1. hafnium monosilicide (HfSi) [Cmmm], on the lattice of TiSi: PW91 theoretical band gap 0.0 eV
2. cubic perovskite potassium zinc trifluoride: RPBE volume 15 Å³/atom; vs measured: volume = 13.29 Å³/atom (diffraction)
3. Ti2NbN3 [Immm]: rev-vdW-DF2 density of states within about 0.2 eV of the Fermi level 0.424 states/eV per atom
4. Pt2Cu3Al3 [P-6m2]: MACE-MPA-0 (machine-learned potential) energy of formation -0.5 eV/atom
5. Zn₃Cd₂Mg₃Te₈ [Cmm2]: GLLB-SC mean electron mass 0.15 m_e
6. Nb₃Ta₂Ti₃C₄ [P3m1], +1.2% biaxial strain in the (0001) plane: r²SCAN density of states within about 0.4 eV of the Fermi level 0.657 states/eV per atom, energy relative to the unstrained cell 5.896 meV/atom, mean in-plane stress, positive in tension 5.566 GPa
7. Zn₁₇Y₂ [R3̄m]: PET-OMat-S (machine-learned potential) volume 16 Å³/atom; vs measured: volume = 16.07 Å³/atom (diffraction)
8. ZnCd₅S₅Se [P2], +3% uniaxial strain along [001]: GGA-PBEsol volume 24 Å³/atom